Lattice constant a: theory against experiment

### UPd2Si2 (I4/mmm)
| source | value | notes |
|---|---|---|
| expt. | 4.097 Å | ThCr2Si2 type |
| expt. | 4.23 Å | diffraction |
| expt. | 4.121 Å | ThCr2Si2 type |
| expt. | 4.089 Å | ThCr2Si2 type |
| DFT (PBEsol) | 3.996 Å | calculated |

### 4H-NbSe2 (P-6m2)
| source | value | notes |
|---|---|---|
| expt. | 3.449 Å | layered hexagonal |
| expt. | 3.44 Å | 4Ha |
| expt. | 3.48 Å | diffraction |
| expt. | 3.444 Å | 4Ha, 293 K |
| PBE+D3(BJ) | 3.421 Å | calculated |
| r2SCAN+D3(BJ) | 3.46 Å | calculated |

### Gd3Ni6Al2 (Im-3m)
| source | value | notes |
|---|---|---|
| expt. | 8.974 Å | diffraction |
| PBE+U | 8.971 Å | calculated |

### CaBe2Ge2-type YIr2Si2
| source | value | notes |
|---|---|---|
| expt. | 4.072 Å | 293 K, diffraction |
| DFT (PBEsol) | 4.091 Å | calculated |
| r2SCAN meta-GGA | 4.111 Å | calculated |